full-Heusler InNi$_2$Ti / revTPSS / formation energy -0.38 eV per atom; vs experimental value: formation enthalpy -114 kJ/mol (298 K, direct reaction calorimetry)
Ge$_2$Se$_3$ (R$\bar{3}$m, #166) / r²SCAN+D4 / formation energy -0.19 eV per atom